Calculated properties

At the DFT (r2SCAN) level, TaNb5C4 (C2/m) shows a mean atomic volume of 13.0 Å^3/atom.
According to HSE06+D3, LiZn2InS4 (I-42m, #121) has a mean atomic volume of 20.3 Å^3/atom.
According to hybrid DFT (HSE06), SrAl2O4 (strontium aluminate) (P2_1, #4) has a mean atomic volume of 13.8 Å^3/atom. Measurements on it find a volume of 13.71 Å³/atom (diffraction).
According to hybrid DFT (HSE06), CuAu-ordered Ga0.5Al0.5N (P-4m2, #115) has a mean atomic volume of 10.9 Å^3/atom.
At the DFT (r2SCAN) level, YNi5Ge3 (Pnma, #62) shows a mean atomic volume of 13.7 Å^3/atom.
At the DFT (r2SCAN) level, TiRhAl5 (P4/mmm) shows a mean atomic volume of 15.9 Å^3/atom.
At the DFT (r2SCAN) level, Sc4GeTe3 (I4/mmm) shows a mean atomic volume of 24.5 Å^3/atom.
According to r2SCAN+rVV10, CuC3N3H5SBr (P2_1/c, #14) has a mean atomic volume of 12.2 Å^3/atom. As measured, it has a volume of 12.52 Å³/atom (100 K, diffraction).
According to DFT (r2SCAN), HoCuAs2 (P4/nmm, #129) has a mean atomic volume of 18.4 Å^3/atom. Experiment gives it a volume of 18.34 Å³/atom (diffraction).
According to r2SCAN+rVV10, ThTi2O6 (C2/m) has a mean atomic volume of 12.8 Å^3/atom. Experimentally, it has a volume of 12.86 Å³/atom (diffraction).
At the r2SCAN+rVV10 level, In3TeSe3 (R-3, #148) shows a mean atomic volume of 29.6 Å^3/atom.
According to r2SCAN+U, O3-sodium cobalt oxide (R-3m, #166) has a mean atomic volume of 9.3 Å^3/atom.
According to r2SCAN+rVV10, Cs3Ag3P2 (R-3m) has a mean atomic volume of 30.7 Å^3/atom.
According to DFT (r2SCAN), Ca2ZnSi2O7 (P-421m) has a mean atomic volume of 12.7 Å^3/atom. Experimentally, it has a volume of 12.80 Å³/atom (diffraction).
At the DFT (r2SCAN) level, Cu2SiTeSe2 (Imm2) shows a mean atomic volume of 22.4 Å^3/atom.
At the DFT (r2SCAN) level, SrC4O4 (strontium squarate) (I4/mcm, #140) shows a mean atomic volume of 12.4 Å^3/atom.
According to vdW-DF3-opt2, CaRhBe (P4/nmm, #129) has a mean atomic volume of 18.3 Å^3/atom.
At the DFT (r2SCAN) level, SrCdZn2S4 (I-42m, #121) shows a mean atomic volume of 24.5 Å^3/atom.
At the r2SCAN+rVV10 level, CsAuSiS3 (C2/m, #12) shows a mean atomic volume of 28.0 Å^3/atom.
According to DFT (r2SCAN), Sr6SnO8 (Fm-3m) has a mean atomic volume of 17.4 Å^3/atom.
At the hybrid DFT (HSE06) level, LiSmMo2O8 (lithium samarium molybdate) (P2/c, #13) shows a mean atomic volume of 12.5 Å^3/atom.
At the DFT (r2SCAN) level, aluminate sodalite Sr4Al6WO16 (I-43m, #217) shows a mean atomic volume of 16.0 Å^3/atom. Experimentally, Sr4Al6WO16 (I-43m) has a volume of 15.48 Å³/atom (diffraction).
According to r2SCANh, BaTi2Nb2O6 (P4/mmm, #123) has a mean atomic volume of 12.4 Å^3/atom.
At the DFT (r2SCAN) level, Fe3B2 (P4/mbm, #127) shows a mean atomic volume of 8.8 Å^3/atom.